DFT results

At the PW91 level, the (0001) Na3As-type Rb$_{3}$Sb surface (slab thickness = 22.3 Å) shows an ionization potential of 1.19 eV. Experiment gives Rb3Sb (P63/mmc) an ionisation energy of 2.2 eV (film, effective photoemission threshold of photocathode).
At the HSE06@PBE level, the (110) surface of zinc-blende GaP in F-43m (7.7 Å film) shows an ionization potential of 5.80 eV. As measured, it has an ionisation energy of 6.01 eV ((110) face).